Calculated properties

Compound; Space group; Case; Functional; Remark; Volume [Å³ per atom]; observed
InGaN2; P3m1; -; DFT-r2SCAN; -; 13.5; -
Si4H8N2S2; C2/c; -1% biaxial strain in the (100) plane; r2SCAN+rVV10; -; 13.6; -
MoCoGe; Pnma; at 6 GPa; DFT-PBEsol; -; 12.8; -
ZrTi5AlP2; Amm2; -; DFT-PBEsol; -; 15.9; -
AgHSe; Cc; -; DFT-PBEsol; doubtful; 18.4; -
Cr2CdC; Cm; spins parallel; HISS; doubtful: the cell isn't fully relaxed; 13.2; -
CoRhCl6; R-3; at 3 GPa; DFT-r2SCAN; -; 19.1; -
FeRh2S4; P-1; +2% uniaxial strain along [001]; DFT-r2SCAN; -; 16.8; -
C14H24Sn2; C2/m; -; rVV10; -; 10.5; -
Cu6BiSbSe8; Amm2; +1.2% biaxial strain in the (001) plane; PET-MAD-S 1.6 (machine-learned potential); -; 23.3; -
IrCu4Al5; P4/mmm; -; r2SCAN+rVV10; -; 13.0; -
ScMnAl; Imma; -; MACE-MPA-0 (machine-learned potential); -; 16.6; -
VCr2InB4; Pmmm; -; N12; -; 9.6; -
Cu4Ga2N; I41/amd; -; DFT-r2SCAN; -; 12.8; -
CaSb; P63/mmc; -; DFT-r2SCAN; doubtful: the k-mesh, or the interpolation on it, may be too coarse; 32.6; -
C6H18AlCl3N2; Pnma; +1% uniaxial strain along [100]; r2SCAN+D3(BJ); -; 9.9; unstrained C6H18AlCl3N2 (Pnma): volume = 10.38 Å³/atom (203 K, diffraction)
AlB2; P6/mmm; -; r2SCAN+rVV10; -; 8.4; -
Co5Cu4; I4/mmm; -; DFT-r2SCAN; -; 11.2; -
Hf5Bi4; I4/m; +1.6% biaxial strain in the (001) plane; DFT-HSE06; -; 26.7; -
AgZn5; Cmmm; -; DFT-PBEsol; -; 14.4; -
OsO4; I-42m; -; rev-vdW-DF2; -; 16.1; OsO4 (C2): volume = 16.43 Å³/atom (diffraction)
FeCo2NiPd; P1; -; EAM (force field); -; 12.0; -
Hg2Mg3SSe4; R3m; +2.4% uniaxial strain along [0001]; DFT-r2SCAN; -; 27.1; -
MgPb4S3Se2; I4/mmm; -; DFT-PBEsol; -; 25.6; -
Nb2CoAl4; Cm; -; DFT-PBEsol; -; 15.1; -
Co4NiCu; P3m1; -; DFT-PBEsol; -; 10.5; -
PtCoO2 delafossite; -; +3% uniaxial strain along [0001]; PET-OMAD-S (machine-learned potential); -; 10.2; -
brookite (TiO2); -; -1.5% biaxial strain in the (001) plane; DFT-PBEsol; -; 10.5; unstrained TiO2 (Pbca): volume = 10.72 Å³/atom (diffraction)
Ga2AlN2As; Imm2; -; DFT-PBEsol; -; 14.4; -
gamma-TeO2; P212121; -1% uniaxial strain along [001]; rVV10; doubtful: it relaxed to a cell whose proportions differ from the given one's by over 8%; 15.5; unstrained TeO2 (P212121): volume = 15.23 Å³/atom (diffraction)
CsAgS3; C2/c; -1% biaxial strain in the (001) plane; DFT-HSE06; -; 30.4; -
Sn3S5Te; P3m1; -; r2SCAN+rVV10; -; 24.5; -